Compound	Space group	measured	Functional	Remark	Result
Ga2Mn2Sm	I4/mmm, #139	-	HISS	not the ground state	calculated bandgap energy 0.0 eV
Ni4Si3Ti	Cmm2, #35	-	MACE-MPA-0 (machine-learned potential)	-	GH 38.71 GPa; Hill-averaged Young's modulus 106.7 GPa; Poisson's ratio (Voigt–Reuss–Hill average) 0.378; longitudinal sound velocity vl (polycrystalline) 5.560 km/s; vt (polycrystal) 2.462 km/s; Debye characteristic temperature from elastic data 362.1 K
L12 AuCu3	Pm-3m, #221	volume = 13.08 Å³/atom (diffraction)	SevenNet-l3i5 (machine-learned potential)	-	atomic volume 13 A^3/atom
GaLiSTe	P3m1, #156	-	r2SCAN+rVV10	-	calculated bandgap energy 0.0 eV